According to HSE06, Rb2O2 in Pnma has a calculated least direct gap of 3.98 eV.
At the PBE level, rhombohedral CrCsS2 in No. 166 shows a calculated least direct gap of 1.46 eV.
According to HSE06, KBeSb in P-6m2 has a calculated least direct gap of 1.81 eV.
At the HSE06 level, trigonal RhTl2LiCl6 in No. 164 shows a calculated least direct gap of 3.15 eV.
At the HSE06 level, cubic ZnAgF3 in No. 221 shows a calculated least direct gap of 4.53 eV, a density of 5.85 g/cm³ and an energy above competing phases of 27 meV/atom.
At the HSE06 level, AlBO3 in C2/c shows a calculated least direct gap of 8.84 eV.
At the HSE06 level, monoclinic hafnium selenite in No. 14 shows a calculated least direct gap of 5.85 eV, a calculated band gap with spin-orbit coupling of 5.84 eV, a density of 4.90 g/cm³ and an energy above competing phases of -105 meV/atom.
At the r²SCANh level, rhombohedral strontium yttrium tantalate in No. 148 shows a calculated least direct gap of 5.35 eV, a density of 6.38 g/cm³ and an energy above competing phases of 10 meV/atom. In the lab, Sr2YTaO6 (P21/c) shows a band gap of 4.7 eV (powder, diffuse reflectance).